DFT results

Within optB88-vdW, SrMoS₄ (#141) is found to have a mean atomic volume of 28.4 Å3/atom.
Within DFT-r2SCAN, CoNb₂Si₂ (#12) is found to have a mean atomic volume of 14.1 Å3/atom.
Within SG4, Mg₂ScIn₃ (#65) is found to have a mean atomic volume of 21.7 Å3/atom.
Within EAM (force field), TaNi (#221) is found to have a mean atomic volume of 13.9 Å3/atom.
Within r2SCAN+SOC, RhPt₈ (#139) (uniaxial strain ε = -1.5% along [001]) is found to have a mean atomic volume of 15.1 Å3/atom.
perovskite CdTiO₃ (#62) was studied in DFT-PBEsol, where its mean atomic volume equals 10.9 Å3/atom. In experiments on CdTiO3 (Pna21), the volume is 11.03 Å³/atom (diffraction).
Within EAM (force field), WCo₄Cu (#216) is found to have a mean atomic volume of 12.3 Å3/atom.
MoV₃S₄Se₄ (#156) was studied in rev-vdW-DF2, where its mean atomic volume equals 18.5 Å3/atom.
Within MACE-MPA-0 (machine-learned potential), Ba₂LaRhO₆ (#12) is found to have a mean atomic volume of 16.1 Å3/atom.
Ba₃La₆CoIr₂ (#162) was studied in DFT-HSE06, where its mean atomic volume equals 39.8 Å3/atom.
Within HSEsol, Ta₃Co₇RuAl (#156) is found to have a mean atomic volume of 13.1 Å3/atom.
Rh ((110) biaxial strain, ε = +2%) was studied in GFN1-xTB (tight binding), where its mean atomic volume equals 14.6 Å3/atom. In experiments on unstrained Rh (Fm-3m), the volume is 13.75 Å³/atom (diffraction).
Ir₃Co₄ (#44) was studied in SevenNet-0 (machine-learned potential) (remark: not the ground state), where its mean atomic volume equals 12.7 Å3/atom.
Within DFT-PBEsol, Ag7Cu (C2/m) is found to have a mean atomic volume of 16.0 Å3/atom.
BiTeS (#12) ((001) biaxial strain, ε = -2%) was studied in DFT-PBEsol, where its mean atomic volume equals 28.6 Å3/atom.
Within DFT-r2SCAN, CrTi₂NbN₄ (#160) is found to have a mean atomic volume of 9.7 Å3/atom.
Within Stillinger-Weber (force field), ordered Cd₀.₇₅Zn₀.₂₅S₀.₇₅Te₀.₂₅ (#156) (P = 3 GPa) is found to have a mean atomic volume of 24.4 Å3/atom.
ordered Mg₀.₅Cd₀.₅S (#156) ((10-10) biaxial strain, ε = +2%) was studied in MS1, where its mean atomic volume equals 24.8 Å3/atom.
Within DFT-r2SCAN, ScPt₂Cd (#123) is found to have a mean atomic volume of 17.2 Å3/atom.
PbO₂ (#141) was studied in DFT-r2SCAN, where its mean atomic volume equals 16.1 Å3/atom. Measurements on PbO2 (P42/mnm) find a volume of 13.88 Å³/atom (diffraction).
Within PET-MAD-S 1.6+D3(BJ) (machine-learned potential), M'-LuTaO₄ (#13) ((010) biaxial strain, ε = -0.75%) is found to have a mean atomic volume of 11.6 Å3/atom. As measured, unstrained LuTaO4 (P2/c) has a volume of 11.92 Å³/atom (diffraction).
Within PET-OMat-S (machine-learned potential), HfCu₄Zn (#216) (uniaxial strain ε = -0.5% along [110]) is found to have a mean atomic volume of 13.7 Å3/atom.
Within DFT-HSE06, R-Nb₂O₅ (#12) (uniaxial strain ε = -1.2% along [001]) is found to have a mean atomic volume of 13.7 Å3/atom. In experiments on unstrained Nb2O5 (C2/m), the volume is 14.64 Å³/atom (diffraction).
Within SevenNet-0 (machine-learned potential), FeIrNiGa (#216) is found to have a mean atomic volume of 13.0 Å3/atom.
Ti₂Cr₂C₃N (#166) was studied in r2SCAN+rVV10, where its mean atomic volume equals 9.0 Å3/atom.
Within mBEEF, ordered Al₂Sn₀.₅Si₀.₅Se (#82) is found to have a mean atomic volume of 25.0 Å3/atom.
Within vdW-DF2, CSe₂ (#60) is found to have a mean atomic volume of 32.3 Å3/atom.
Within DFT-HSE06, TaW₂ (#194) is found to have a mean atomic volume of 17.3 Å3/atom.
Within PET-OMat-S (machine-learned potential), Fe2NiZnP (P4/mmm) (remark: not the ground state) is found to have a mean atomic volume of 14.3 Å3/atom.
Within DFT-r2SCAN, Cu₂PbSnSeTe₃ (#40) is found to have a mean atomic volume of 30.9 Å3/atom.
Within DFT-PBEsol, Hf5Ti3W6 (Pm) is found to have a mean atomic volume of 17.3 Å3/atom.
Ca₂PdCuP₂ (#187) was studied in PET-OMAD-S (machine-learned potential), where its mean atomic volume equals 18.7 Å3/atom.